According to SevenNet-0 (machine-learned potential), In5C3As [P63mc] (remark: without LO-TO splitting) has a highest phonon wavenumber at q = 0 (without LO–TO splitting) of 555 1/cm.
According to TM, tetragonal SnSi4CGe4 [I-4m2] has a D(E) averaged from about 0.2 eV below to about 0.2 eV above EF of 0.169 states/eV per atom.
At the DFT-PBEsol level, tetragonal NaMgSb [P4/nmm] (+1% uniaxial strain along [110]) (remark: without LO-TO splitting) shows a highest phonon wavenumber at q = 0 (without LO–TO splitting) of 278 1/cm.
At the PET-OMat-S (machine-learned potential) level, orthorhombic CuCo2Sn2 [Pmma] shows a cell volume per atom of 15.6 Å³/atom.
According to HSE12s, alpha-Zn2V2O7 [C2/c] has a theoretical minimum direct energy gap of 4.483 eV.
According to DFT-PBEsol, orthorhombic Mn3Co2Ni7 [Pmmm] (-2.25% uniaxial strain along [100]) has a first-shell Co bond distance (max.) of 2.502 angstrom and an average transverse strain of 0.872 %.
According to PBEsol+DMFT, trigonal RuTi2O6 [P312] has a largest long-lived d-shell local moment in the paramagnetic state of 1.570 Bohr magnetons and a max. d-shell μ_inst of 2.008 Bohr magnetons.
At the PBEsol+DMFT level, PdO2F2 [P-1] (at 2 GPa) shows a largest long-lived d-shell local moment in the paramagnetic state of 0.030 Bohr magnetons and a max. d-shell μ_inst of 1.144 Bohr magnetons.
According to DFT (r2SCAN), CaCd [Pnma] has a ΔEf of -0.33 eV per atom.
At the TASK level, tetragonal germanium(II) selenide (GeSe) [I4/mmm] shows a median energy of optical transitions of 1.867 eV.
At the DD-RSH-CAM level, triclinic C8H12O4 [P-1] shows a theoretical VBM–CBM gap of 8.04 eV.
At the hybrid DFT (HSE06) level, Heusler MnCo2Si [Fm-3m] (-2% biaxial strain in the (111) plane) shows a D(E) averaged from about 0.2 eV below to about 0.2 eV above EF of 0.188 states/eV per atom, a spin polarisation near the Fermi level of 77.45 % and a largest on-site spin moment of 3.388 Bohr magnetons. Experiment gives unstrained MnCo2Si (L21, Fm-3m) an ordered moment of 3.6 μB (for Mn).
According to MACE-MPA-0 (machine-learned potential), tetragonal MgCdPd4Ga2 [P4/mmm] has a bulk modulus of 116 GPa.
According to HSE06@PBE, PbMgS2 [P3m1] (at 4 GPa) has a theoretical VBM–CBM gap of 1.60 eV.
According to DFT-PBEsol, CdOsBr6 [R-3] has a ΔEf of -0.49 eV per atom.
According to DFT (r2SCAN), polar orthorhombic hafnium(IV) oxide [Pca2_1] has a Voigt–Reuss–Hill shear modulus of 123.0 GPa, a modulus of elasticity (Hill average) of 313.0 GPa, a νH of 0.272, a longitudinal sound velocity vl (polycrystalline) of 6.087 km s⁻¹ and a shear sound speed (polycrystalline) of 3.405 km s⁻¹. Experimentally, HfO2 (P21/c) has a shear modulus of 109.2 GPa (powder, sonic resonance at room temperature). Experimentally, HfO2 (monoclinic, P21/c) has a Young's modulus of 246 GPa (ceramic, 298 K). Experimentally, HfO2 (phase not stated) has a Poisson's ratio of 0.2.
According to PBEsol+DMFT, FeCo3Pt [P21/m] has a largest long-lived d-shell local moment in the paramagnetic state of 2.402 Bohr magnetons and a max. d-shell μ_inst of 2.704 Bohr magnetons.
At the hybrid DFT (HSE06) level, BaAgCu2 [R-3m] shows a bulk modulus of 43 GPa.
According to TPSSh, monoclinic Mg2PbZnTe4 [Pm] (+1.5% uniaxial strain along [100]) has a theoretical minimum direct energy gap of 2.050 eV and a median energy of optical transitions of 4.676 eV.
According to DFT-PBEsol, orthorhombic Sc6FeAg2 [Amm2] (+1.6% biaxial strain in the (010) plane) has a first-shell Fe bond distance (max.) of 2.848 angstrom and a strain along the (010) plane normal of -2.552 %.
According to hybrid DFT (HSE06), monoclinic Pb3Sn2HgS6 [C2/m] has a theoretical minimum direct energy gap of 0.679 eV.
At the DFT (r2SCAN) level, triclinic ZnInGaSe3Te [P1] (P1 order with 50% unlike pairs) shows a configurational energy relative to the ordered P1 structure containing 100% unlike pairs of 11.90 meV atom⁻¹.
At the PET-OMat-S (machine-learned potential) level, triclinic In4BiAs2 [P1] (remark: without LO-TO splitting) shows a highest phonon wavenumber at q = 0 (without LO–TO splitting) of 202 1/cm.
At the DFT (r2SCAN) level, YPd5Al2 [I4/mmm] shows a cell volume per atom of 15.7 Å³/atom.